First-principles data

[HSE06+D3(BJ)] TaWV2S8 in Pmm2, #25, +1.6% (010) biaxial strain: calculated energy gap = 0.00 eV
[HSE06] CdSnTeO6 in P312, #149: calculated energy gap = 3.31 eV
[DD-r²SCANH] AuGaS2 in R-3m, #166: calculated energy gap = 1.58 eV
[DD-PBE0] CdI2-type HfS2, pressurized to 1 GPa: calculated energy gap = 1.52 eV; vs observed: HfS2 (1T, CdI2-type, P-3m1) at ambient pressure: band gap 1.99 eV (300 K, optical absorption)
[HSE06] NbNi2 in P6/mmm: calculated energy gap = 0.00 eV
[r²SCAN] In3P2As in P-4m2, #115: calculated energy gap = 0.68 eV
[HSE06] FrCsAgGaCl6 in F-43m, #216, at the lattice parameters of FrCsAgInCl6: calculated energy gap = 2.55 eV
[GGA-PBEsol] Ga5PAs4 in I-4m2, -1.6% biaxial strain in the (001) plane: calculated energy gap = 0.73 eV; vs observed: unstrained GaP0.2As0.8 (alloy, F-43m): band gap 1.65 eV (300 K, direct, electroreflectance)
[LDA (VWN)] KCdAs in P4/nmm, #129 (remark: doubtful: the gap is so narrow that the bands may be crossed or inverted): calculated energy gap = 0.02 eV
[GGA-PBEsol] Ca2Pd3In in R-3m, #166: calculated energy gap = 0.00 eV
[evGW0@r²SCAN] Cs2SnHgBr6 in R-3, #148, (0001) plane strained biaxially by +3.6%, remaining dimensions unchanged: calculated energy gap = 1.33 eV
[HSE06] CuAg in Pmmn, #59: calculated energy gap = 0.00 eV
[r²SCAN+D3(BJ)-ATM] 1T-TiS2, shear strain of +2.25% between the [11-20] and [1-100] directions (remark: doubtful: so small a gap may close between the k-points): calculated energy gap = 0.03 eV; vs observed: unstrained TiS2 (CdI2 type, P-3m1): band gap 0.3 eV (single crystal)
[LDA] AuAlS2 in C2, #5: calculated energy gap = 1.34 eV
[N12-SX] B2 CoGa in Pm-3m, #221, (111) plane strained biaxially by +3%, remaining dimensions unchanged: calculated energy gap = 0.00 eV
[HSE06+D3(BJ)] Hf2SnS5Se in P3m1: calculated energy gap = 1.27 eV
[PBE0-1/3+SOC] Mg2SeTe in I-42d: calculated energy gap = 4.20 eV
[GW (G0W0@HSE06)] Zn2STe in P3m1: calculated energy gap = 1.75 eV; vs observed: ZnS0.5Te0.5 (alloy): band gap 2.36 eV
[rMS-RPBEl] KAgC2 in P4/mmm, -2.25% biaxial strain in the (110) plane, other dimensions held: calculated energy gap = 2.56 eV
[HSE06] MoSi in P4/nmm, #129: calculated energy gap = 0.00 eV
[GGA-PBEsol] RbKBr2F2 in Cmcm, +3% biaxial strain in the (100) plane, other dimensions held: calculated energy gap = 2.00 eV
[HSE06] HfTi2Ir9 in P-3m1, #164: calculated energy gap = 0.00 eV
[evGW0@r²SCAN] ordered Mg0.5Cd0.5O in I-42d, #122, pressurized to 12 GPa: calculated energy gap = 3.28 eV
[r²SCAN] Ba4Sn3GeO12 in P1, #1: calculated energy gap = 2.93 eV
[HSE06] IrCu8 in I4/mmm, -1.5% uniaxial strain along [110]: calculated energy gap = 0.00 eV
[GGA-PBEsol] Hg4SiGe3Te4 in P3m1, #156, -2.25% (0001) biaxial strain: calculated energy gap = 0.00 eV
[HSE06] Ca2RhZn3 in R-3m, #166: calculated energy gap = 0.00 eV
[r²SCAN+D3(BJ)-ATM] ordered TiS1.25Te0.75 in P3m1, #156, +2.4% [11-20] uniaxial strain: calculated energy gap = 0.00 eV
[GGA-PBEsol] ZrPtZnIn in Imm2, #44: calculated energy gap = 0.00 eV
[GW (G0W0@PBE)] KBr3 in P-1, #2: calculated energy gap = 3.83 eV
[r²SCAN] Cd2PbO4 in C2/m, #12: calculated energy gap = 0.49 eV; vs observed: Cd2PbO4 (amorphous): optical gap 1.8 eV
[HSE03] chalcopyrite BeSnP2: calculated energy gap = 1.48 eV